1. ZnS [P6422]: DFT (PBE) (remark: without LO-TO splitting) top optical phonon 316 cm⁻¹ [measured: ZnS (F-43m): highest zone-centre phonon = 276.9 cm⁻¹ (inelastic neutron scattering at room temperature)]
2. Heusler Rh₂CuSn [No. 225], biaxially strained by +3.6% in the (001) plane: DFT (PBEsol) (remark: without LO-TO splitting) top optical phonon 202 cm⁻¹
3. TaGeSi [No. 107], same cell size and shape as WGeSi: MACE-MPA-0 (machine-learned potential) (remark: without LO-TO splitting) top optical phonon 318 cm⁻¹
4. AgCuNiSn [Pmm2]: PET-OMat-S (machine-learned potential) (remark: without LO-TO splitting) top optical phonon 203 cm⁻¹
5. Cd₃ZnSe₄ [No. 215]: DFT (PBEsol) (remark: without LO-TO splitting) top optical phonon 198 cm⁻¹
6. CSi₃ [No. 115], 6 GPa: PET-OMAD-S (machine-learned potential) (remark: without LO-TO splitting) top optical phonon 708 cm⁻¹
7. 4H-SiC [P63mc], at 6 GPa: DFT (PBEsol) (remark: without LO-TO splitting) top optical phonon 936 cm⁻¹ [measured: SiC (3C (zinc blende), F-43m) at ambient pressure: highest zone-centre phonon = 797.5 cm⁻¹ (292 K, FTIR reflectance)]
8. GeSi₃ [No. 187], ε_biax = +1.5% in the (11-20) plane, all other strains zero: GFN1-xTB (tight binding) (remark: without LO-TO splitting) top optical phonon 420 cm⁻¹ [measured: Si0.75Ge0.25 (diamond-type random alloy, Fd-3m): highest zone-centre phonon = 502 cm⁻¹ (film, 300 K, Raman scattering)]
9. LaIrGe₃ [No. 107], 4 GPa: r2SCAN meta-GGA (remark: without LO-TO splitting) top optical phonon 265 cm⁻¹
10. antiperovskite Cr₃GaN: DFT (PBE) (remark: without LO-TO splitting) top optical phonon 647 cm⁻¹
11. Ba₂RuTaO₆ [No. 123]: SevenNet-l3i5 (machine-learned potential) (remark: without LO-TO splitting) top optical phonon 686 cm⁻¹
12. NbS₂, ultrathin sheet, +6% in-plane biaxial strain: MACE-MPA-0 (machine-learned potential) (remark: without LO-TO splitting) top optical phonon 341 cm⁻¹
13. 3R-WS2 [R3m], +2% biaxial strain in the (10-10) plane, other dimensions held: SevenNet-l3i5+D3(BJ) (machine-learned potential) (remark: without LO-TO splitting) top optical phonon 430 cm⁻¹ [measured: unstrained WS2 (P63/mmc): highest zone-centre phonon = 438.3 cm⁻¹ (powder, 300 K, infrared reflectance)]
14. Li₂ScTaRh₄ [No. 166]: MACE-MPA-0 (machine-learned potential) (remark: without LO-TO splitting) top optical phonon 438 cm⁻¹
15. Sb₂Te₃ [No. 166], uniaxial strain ε = +3% along [11-20]: PET-OMat-S+D3(BJ) (machine-learned potential) (remark: without LO-TO splitting) top optical phonon 156 cm⁻¹ [measured: unstrained Sb2Te3 (rhombohedral, R-3m): highest zone-centre phonon = 165 cm⁻¹ (Raman spectroscopy)]
16. Cu₂AuSn [No. 225]: PET-OMat-S (machine-learned potential) (remark: without LO-TO splitting) top optical phonon 150 cm⁻¹
17. Hf₃AlC [No. 221]: DFT-LDA (remark: without LO-TO splitting) top optical phonon 653 cm⁻¹
18. CsNaCd₈Sb₆ [No. 47]: MACE-MPA-0 (machine-learned potential) (remark: without LO-TO splitting) top optical phonon 133 cm⁻¹
19. hexagonal-diamond Ge [No. 194], uniaxial [11-20] strain of +1%, laterally clamped: Tersoff (force field) (remark: without LO-TO splitting) top optical phonon 327 cm⁻¹ [measured: unstrained Ge (4-layer polytype, P63/mmc): highest zone-centre phonon = 299 cm⁻¹ (powder, Raman)]
20. LaB₂ [No. 139], same cell size and shape as LaC₂: PET-OMat-S (machine-learned potential) (remark: without LO-TO splitting) top optical phonon 1168 cm⁻¹
21. SrRu2As2 [I4/mmm], -3% uniaxial strain along [100]: SevenNet-0 (machine-learned potential) (remark: without LO-TO splitting) top optical phonon 220 cm⁻¹
22. GeSi2 [Imma], at 6 GPa: DFT (PBEsol) (remark: without LO-TO splitting) top optical phonon 531 cm⁻¹
23. PbSiAs₂ [No. 160]: revPBE+D3(BJ) (remark: without LO-TO splitting) top optical phonon 453 cm⁻¹
24. CuCrS2 [R3m]: DFT (PBEsol) (remark: without LO-TO splitting) top optical phonon 406 cm⁻¹